Within r2SCAN, Sn3Ge12Pb (P3m1) is found to have a unit-cell parameter a of 4.187 angstrom, a unit-cell edge length c of 27.55 angstrom, a mass per unit volume of 5.698 g/cm^3, a nearest-neighbor distance averaged over all atoms of 2.526 angstrom, a shortest bond length from Pb to its first coordination sphere of 2.647 angstrom and a maximum first-shell bond length around lead of 2.703 angstrom.
Ag3Zn6Ga2BO12 (I222) (+0.75% biaxial strain in the (010) plane) was studied in r2SCAN, where its unit-cell parameter a equals 4.858 angstrom, its cell parameter along the b axis equals 8.128 angstrom, its unit-cell edge length c equals 14.46 angstrom, its mass per unit volume equals 6.155 g/cm^3, its nearest-neighbor distance averaged over all atoms equals 1.868 angstrom and its shortest bond length from Zn to its first coordination sphere equals 1.985 angstrom.
Within HSE06, Pb3MoO6 (C2/m) (-1% equibiaxial strain in (001)) is found to have a unit-cell parameter a of 9.829 angstrom, a cell parameter along the b axis of 5.718 angstrom, a unit-cell edge length c of 6.399 angstrom, a mass per unit volume of 8.781 g/cm^3, a nearest-neighbor distance averaged over all atoms of 2.063 angstrom and a shortest bond length from O to its first coordination sphere of 1.849 angstrom.
CsMnC3N3 (Fm-3m) (-1.5% uniaxial strain along [111]) was studied in PBEsol, where its unit-cell parameter a equals 9.958 angstrom, its mass per unit volume equals 3.578 g/cm^3, its nearest-neighbor distance averaged over all atoms equals 1.566 angstrom, its shortest bond length from N to its first coordination sphere equals 1.186 angstrom, its maximum first-shell bond length around nitrogen equals 1.186 angstrom and its mean lateral strain ε_lat equals 0.676 %.
CrAl3 (I4/mmm) (under uniaxial strain of +1% in the [001] direction) was studied in PBEsol (remark: not the ground state), where its unit-cell parameter a equals 3.783 angstrom, its unit-cell edge length c equals 16.11 angstrom, its mass per unit volume equals 3.830 g/cm^3, its nearest-neighbor distance averaged over all atoms equals 2.675 angstrom, its shortest bond length from Cr to its first coordination sphere equals 2.675 angstrom and its maximum first-shell bond length around chromium equals 2.773 angstrom.
Ba5SrTi4O14 (Amm2) was studied in r2SCAN, where its unit-cell parameter a equals 5.647 angstrom, its cell parameter along the b axis equals 5.647 angstrom, its unit-cell edge length c equals 21.18 angstrom, its mass per unit volume equals 5.851 g/cm^3, its nearest-neighbor distance averaged over all atoms equals 2.164 angstrom and its shortest bond length from Ba to its first coordination sphere equals 2.688 angstrom.
Within r2SCAN, Ir3CuAl4 (P2/m) is found to have a unit-cell parameter a of 4.289 angstrom, a cell parameter along the b axis of 2.919 angstrom, a unit-cell edge length c of 8.807 angstrom, a mass per unit volume of 11.42 g/cm^3, a nearest-neighbor distance averaged over all atoms of 2.572 angstrom and a β angle of the conventional unit cell of 99.42 °.
In5Ga2As2Sb5 (R3m) (at p = 3 GPa) was studied in r2SCAN, where its unit-cell parameter a equals 4.381 angstrom, its unit-cell edge length c equals 75.39 angstrom, its mass per unit volume equals 5.853 g/cm^3, its nearest-neighbor distance averaged over all atoms equals 2.638 angstrom, its shortest bond length from In to its first coordination sphere equals 2.600 angstrom and its maximum first-shell bond length around indium equals 2.797 angstrom.
As measured, unstrained PtTe2 (CdI2 type (C6), P-3m1) has a = 4.01, c = 5.2 Å. As measured, unstrained PtTe2 (CdI2 type, P-3m1) has a density of 9.8 g/cm³ (single crystal, slightly Pt-deficient, trace S, hydrostatic weighing). Within r2SCAN, 1T-platinum ditelluride (+1% equibiaxial strain in (0001)) is found to have a unit-cell parameter a of 4.087 angstrom, a mass per unit volume of 9.594 g/cm^3, a nearest-neighbor distance averaged over all atoms of 2.717 angstrom, a shortest bond length from Te to its first coordination sphere of 2.717 angstrom, a maximum first-shell bond length around tellurium of 2.717 angstrom and a strain along the (0001) plane normal of -1.691 %.
Within r2SCAN, NbMoN2 (R-3m) is found to have a unit-cell parameter a of 3.137 angstrom, a unit-cell edge length c of 14.70 angstrom, a mass per unit volume of 8.624 g/cm^3, a nearest-neighbor distance averaged over all atoms of 2.185 angstrom, a shortest bond length from Mo to its first coordination sphere of 2.191 angstrom and a maximum first-shell bond length around molybdenum of 2.191 angstrom.
YMn2Co2 (I4/mmm) was studied in r2SCAN (remark: doubtful), where its unit-cell parameter a equals 3.913 angstrom, its unit-cell edge length c equals 10.15 angstrom, its mass per unit volume equals 6.765 g/cm^3, its nearest-neighbor distance averaged over all atoms equals 2.435 angstrom, its shortest bond length from Y to its first coordination sphere equals 2.970 angstrom and its maximum first-shell bond length around yttrium equals 3.205 angstrom.
HfGeO4 (Cmmm) was studied in HSE06, where its unit-cell parameter a equals 6.473 angstrom, its cell parameter along the b axis equals 6.615 angstrom, its unit-cell edge length c equals 3.040 angstrom, its mass per unit volume equals 8.041 g/cm^3, its nearest-neighbor distance averaged over all atoms equals 1.928 angstrom and its shortest bond length from O to its first coordination sphere equals 1.878 angstrom.
Within HSE06, BaSn2Te3 (P-3m1) (under uniaxial strain of +1.2% in the [0001] direction) is found to have a unit-cell parameter a of 4.627 angstrom, a unit-cell edge length c of 23.33 angstrom, a mass per unit volume of 5.818 g/cm^3, a nearest-neighbor distance averaged over all atoms of 3.268 angstrom, a shortest bond length from Te to its first coordination sphere of 3.223 angstrom and a maximum first-shell bond length around tellurium of 3.465 angstrom.
In4AlAsSb4 (R3m) (-0.5% equibiaxial strain in (0001)) was studied in r2SCAN, where its unit-cell parameter a equals 4.503 angstrom, its unit-cell edge length c equals 55.41 angstrom, its mass per unit volume equals 5.367 g/cm^3, its nearest-neighbor distance averaged over all atoms equals 2.713 angstrom, its shortest bond length from As to its first coordination sphere equals 2.459 angstrom and its maximum first-shell bond length around arsenic equals 2.720 angstrom.
VCrB2 (Amm2) (+1.5% equibiaxial strain in (001)) was studied in r2SCAN, where its unit-cell parameter a equals 2.971 angstrom, its cell parameter along the b axis equals 3.018 angstrom, its unit-cell edge length c equals 7.844 angstrom, its mass per unit volume equals 5.881 g/cm^3, its nearest-neighbor distance averaged over all atoms equals 2.003 angstrom and its shortest bond length from Cr to its first coordination sphere equals 2.213 angstrom.
ScInAlN3 (P3m1) was studied in r2SCAN, where its unit-cell parameter a equals 3.394 angstrom, its unit-cell edge length c equals 16.20 angstrom, its mass per unit volume equals 4.701 g/cm^3, its nearest-neighbor distance averaged over all atoms equals 2.012 angstrom, its shortest bond length from In to its first coordination sphere equals 2.110 angstrom and its maximum first-shell bond length around indium equals 2.215 angstrom.
Within r2SCAN, InGa4P2As3 (Imm2) is found to have a unit-cell parameter a of 3.999 angstrom, a cell parameter along the b axis of 20.09 angstrom, a unit-cell edge length c of 5.658 angstrom, a mass per unit volume of 4.971 g/cm^3 and a nearest-neighbor distance averaged over all atoms of 2.419 angstrom.
V2Co4PtGeSi4 (I4mm) (at p = 5 GPa) was studied in r2SCAN, where its unit-cell parameter a equals 3.776 angstrom, its unit-cell edge length c equals 19.31 angstrom, its mass per unit volume equals 8.659 g/cm^3, its nearest-neighbor distance averaged over all atoms equals 2.398 angstrom, its shortest bond length from Pt to its first coordination sphere equals 2.656 angstrom and its maximum first-shell bond length around platinum equals 2.713 angstrom.
Within r2SCAN, MgCu5S5Se (P3m1) (-1.5% equibiaxial strain in (0001)) is found to have a unit-cell parameter a of 3.681 angstrom, a unit-cell edge length c of 18.64 angstrom, a mass per unit volume of 4.412 g/cm^3, a nearest-neighbor distance averaged over all atoms of 2.257 angstrom, a shortest bond length from Mg to its first coordination sphere of 2.361 angstrom and a maximum first-shell bond length around magnesium of 2.444 angstrom.
NbW3Se6Te2 (P-6m2) (under uniaxial strain of +1.6% in the [1-100] direction) was studied in r²SCAN+D3(BJ), where its unit-cell parameter a equals 3.388 angstrom, its unit-cell edge length c equals 26.93 angstrom, its mass per unit volume equals 8.618 g/cm^3, its nearest-neighbor distance averaged over all atoms equals 2.596 angstrom, its shortest bond length from Se to its first coordination sphere equals 2.539 angstrom and its maximum first-shell bond length around selenium equals 2.556 angstrom.
Ga5Sb2AsSe3 (Pmm2) was studied in r2SCAN, where its unit-cell parameter a equals 4.092 angstrom, its cell parameter along the b axis equals 12.29 angstrom, its unit-cell edge length c equals 5.878 angstrom, its mass per unit volume equals 5.077 g/cm^3 and its nearest-neighbor distance averaged over all atoms equals 2.451 angstrom.
In experiments on unstrained SmAg2Ge2 (I4/mmm), a = 4.231, c = 11.055 Å (single crystal, 295 K, single-crystal X-ray diffraction). Within PBEsol, SmAg2Ge2 (I4/mmm) (-2% equibiaxial strain in (001)) is found to have a unit-cell parameter a of 4.198 angstrom, a unit-cell edge length c of 11.02 angstrom, a mass per unit volume of 8.747 g/cm^3, a nearest-neighbor distance averaged over all atoms of 2.649 angstrom, a shortest bond length from Ag to its first coordination sphere of 2.608 angstrom and a maximum first-shell bond length around silver of 2.608 angstrom.
Within PBEsol, Ga2Al3BN6 (R3) is found to have a unit-cell parameter a of 5.277 angstrom, a unit-cell edge length c of 14.74 angstrom, a mass per unit volume of 4.418 g/cm^3 and a nearest-neighbor distance averaged over all atoms of 1.766 angstrom.
Within HSE06, KRb5Ag2Br4 (C2/m) is found to have a unit-cell parameter a of 8.639 angstrom, a cell parameter along the b axis of 15.11 angstrom, a unit-cell edge length c of 8.637 angstrom, a mass per unit volume of 3.138 g/cm^3, a nearest-neighbor distance averaged over all atoms of 3.465 angstrom and a β angle of the conventional unit cell of 109.9 °.